Computed values

* ordered LiTa0.5Nb0.5O3 (R3, #146): PBE calculated energy band gap 3.55 eV
* CdMg2Zn2Te5 (Pm): TASK calculated energy band gap 2.67 eV
* Se2S (C2, #5): HSE06 calculated energy band gap 1.65 eV
* CaH2O2 (P-3m1): PBE0@PBE calculated energy band gap 6.92 eV
* ordered Al0.5In0.5P0.25As0.5Sb0.25 (Pmm2, #25): PBEsol+D3(BJ) calculated energy band gap 0.70 eV
* CaMgRh4O8 (F-43m, #216): HSE06 calculated energy band gap 3.08 eV
* ordered Zr0.5Hf0.5O2 (Cmmm, #65): AM05 calculated energy band gap 3.54 eV
* t-hafnium oxide(101) surface, slab thickness = 11.7 Å: HSE06@PBE calculated energy band gap 6.11 eV; vs measured: bulk HfO2 (phase not stated): band gap = 5.78 eV
* ordered Zn0.5Cd0.5S0.5Se0.5 (I2_12_12_1, #24): PBE0 calculated energy band gap 2.72 eV; vs measured: Zn0.5Cd0.5S0.5Se0.5 (wurtzite, P63mc): band gap = 2.43 eV (film, 300 K, optical transmission)
* ZnTe (F-43m), (110) surface, 4.4 Å film: HSE06@PBE calculated energy band gap 3.13 eV; vs measured: bulk ZnTe (F-43m): band gap = 2.26 eV (298 K)
* ordered Ta0.5Nb0.5As2(010) surface (Cm, #8), slab thickness = 5.1 Å: PBEsol calculated energy band gap 0.00 eV
* HfMoSi(100) surface (Pnma, #62), slab thickness = 10.4 Å: r2SCAN calculated energy band gap 0.00 eV
* RuAg2(111) surface (Fm-3m, #225), slab thickness = 7.2 Å: PBE calculated energy band gap 0.00 eV
* L10 MnGa(110) surface, slab thickness = 3.8 Å: AM05 calculated energy band gap 0.00 eV
* ordered SnS0.5Se1.5 (C2/m, #12), nanosheet, thickness 1 layer: rSCAN calculated energy band gap 1.04 eV
* L12 Ni3Fe (Pm-3m), (111) surface, 8.1 Å film: WC calculated energy band gap 0.00 eV